Computed values

Formula, Space group, Case, Method, Remark, Result, experiment
Na2SnBr3I3, #42, -, DFT-r2SCAN, doubtful, harmonic mean of the directional hole effective masses 1.201 m₀, -
NaMgHBr2, #10, -, PW91, -, harmonic mean of the directional hole effective masses 1.222 m₀, -
Nb2MoRu9, #123, -, PET-OMat-S (machine-learned potential), -, mean atomic volume 14.7 Å³ per atom, -
Li2BiSbS4, Pmma, -, DFT (LDA), -, E_f -0.83 eV atom⁻¹, -
InGaAl2N4, #156, +1% isotropic strain within the (11-20) plane, GLLB-SC, -, computed Eg 1.78 eV, -
GaY2BN4, Pm, -, HSE06@PBE, -, computed Eg 2.94 eV, -
Tl2Al2SSe3, #156, uniaxially strained by -0.8% along [1-100], PBE+D3(BJ), -, average lateral strain 0.206 %, -
ZrSiC2, #160, -, DFT-PBE, -, harmonic mean of the directional hole effective masses 0.819 m₀, -
TiTaCo6, #123, -, DFT-PBEsol, -, electronic density of states near the Fermi level (within about 0.2 eV) 1.058 states/eV per atom, -
In3Ga2N3As2, #44, -, DFT-PBEsol, -, E_f -0.03 eV atom⁻¹, -
AlB5N5P, #8, -, PET-MAD-S 1.6+D3(BJ) (machine-learned potential), -, mean atomic volume 11.7 Å³ per atom, -
KSrLaTeO6, #216, -, HSE06@PBE, -, computed Eg 5.15 eV, -
HfTa3NbC5, #44, +1.5% isotropic strain within the (001) plane, rSCAN, -, electronic density of states near the Fermi level (within about 0.2 eV) 0.278 states/eV per atom, -
AlCu, R-3m, -3% biaxial strain in the (0001) plane, optB88-vdW, -, electronic density of states near the Fermi level (within about 0.2 eV) 0.324 states/eV per atom; average vF 8.902 10⁵ m/s; energy difference ΔE with respect to the unstrained lattice 15.18 meV atom⁻¹; average in-plane stress (tensile positive) -6.433 GPa, -
Ta2TiMoS8, #25, -, DFT-r2SCAN, -, electronic density of states near the Fermi level (within about 0.4 eV) 0.574 states/eV per atom, -
Sr2ZrSnO6, I4/m, "+2.25% biaxial strain in the (001) plane, other dimensions held", vdW-DF-cx, doubtful, harmonic mean of the directional hole effective masses 2.173 m₀, -
CsTiBr3, #194, +2% isotropic strain within the (0001) plane, PW91, -, electronic density of states near the Fermi level (within about 0.2 eV) 0.531 states/eV per atom; degree of spin polarisation around EF 79.81 %, -
Ti2Cl3I3, #6, -, PBE+D3(BJ), -, lattice parameter along the a axis 6.343 Å; unit cell dimension b 5.933 Å; lattice parameter c 6.985 Å; ρ 4.105 g cm⁻³; mean nearest-neighbour distance 2.539 Å; lattice angle β of the conventional cell 116.2 deg, -
ZrSi3C4, #156, -, DFT-PBE, -, computed lowest direct band-gap energy E_dir 0.915 eV, -
YAu2, I4/mmm, -, DFT-r2SCAN, without LO-TO splitting, ω_max(Γ) 167 1/cm, -
beta-tin Si, #141, -, DFT-r2SCAN, -, mean atomic volume 15.2 Å³ per atom, "Si (Fd-3m): volume 20.02 Å³/atom (298 K, diffraction)"
3C-AlN, -, -, DFT-PBEsol, -, E_f -1.43 eV atom⁻¹, "AlN (wurtzite, P63mc): formation enthalpy -318.4 kJ/mol (300 K)"
W4PI, #99, -, rev-vdW-DF2, doubtful, mean nearest-neighbour distance 2.706 Å; lattice parameter c 10.56 Å, -
half-Heusler YNiSb, -, -, DFT-r2SCAN, -, computed lowest direct band-gap energy E_dir 1.324 eV, -